{"formula": "Rb2LaYTe4", "sg": "P2/m", "xc": "MACE-MPA-0 (machine-learned potential)", "bulk modulus B0 [GPa]": 24}
{"formula": "BeZn4STe4", "sg": "I-4", "xc": "rMGGAC", "hole effective mass mh* harmonically averaged over directions [m_e]": 0.352}
{"formula": "MoCl6", "sg": "P-31m", "xc": "rVV10", "remark": "without LO-TO splitting", "highest-frequency Γ mode without LO–TO splitting [cm⁻¹]": 365}
{"formula": "wurtzite InP", "sg": "P6_3mc", "case": "biaxial ε∥ = -1.6%, (11-20) plane", "xc": "GFN1-xTB (tight binding)", "volume [A^3/atom]": 26, "experimental value": "unstrained InP (F-43m): volume 25.27 Å³/atom (diffraction)"}
{"formula": "La2FeZnO6", "sg": "R-3", "xc": "CHGNet 0.3.0 (machine-learned potential)", "volume [A^3/atom]": 12}
{"formula": "MgLaCu2Ge2", "sg": "P-3m1", "xc": "SevenNet-l3i5 (machine-learned potential)", "modulus of rigidity (Hill average) [GPa]": 29.33, "VRH Young's modulus [GPa]": 78.42, "elastic stiffness c11 [GPa]": 133.8, "elastic stiffness c12 [GPa]": 60.82, "elastic stiffness c13 [GPa]": 55.89, "elastic stiffness c33 [GPa]": 112.4}
{"formula": "BaCa2F6", "sg": "Immm", "case": "constrained to the BaPb2F6 lattice", "xc": "GGA-PBEsol", "remark": "without LO-TO splitting", "highest-frequency Γ mode without LO–TO splitting [cm⁻¹]": 294}
{"formula": "Ca2ZnCd3Ga2Al2", "sg": "C2", "case": "+0.75% shear, axes [001] and [010]", "xc": "HSE06", "calculated VBM–CBM gap [eV]": 0.0}
{"formula": "SrCaAg2Cu2Si4", "sg": "C222", "xc": "MACE-MPA-0 (machine-learned potential)", "volume [A^3/atom]": 19}
{"formula": "YPb2NbO6", "sg": "C2/m", "xc": "SevenNet-0 (machine-learned potential)", "volume [A^3/atom]": 15}
{"formula": "InGa3Al2Sb6", "sg": "C222", "xc": "GGA-PBEsol", "remark": "without LO-TO splitting", "highest-frequency Γ mode without LO–TO splitting [cm⁻¹]": 307}
{"formula": "Sc3In3GaN7", "sg": "R3m", "xc": "GGA-PBEsol", "volume [A^3/atom]": 12}
{"formula": "K2BaSnI6", "sg": "R3", "xc": "GGA-PBEsol", "total (electronic + ionic) dielectric constant": 10}
{"formula": "chalcopyrite CuInTe2", "case": "-1% uniaxial strain parallel to [100]", "xc": "PET-OMAD-S (machine-learned potential)", "strain energy Es [meV/atom]": 0.275, "uniaxial tensile stress (negative in compression) [GPa]": -0.291}
{"formula": "LaCoH6", "sg": "R-3m", "xc": "GGA-PBEsol", "volume [A^3/atom]": 8}
{"formula": "ordered Cs0.75Rb0.25Cl", "sg": "Cmmm", "xc": "MS1", "remark": "doubtful", "hole effective mass mh* harmonically averaged over directions [m_e]": 2.202}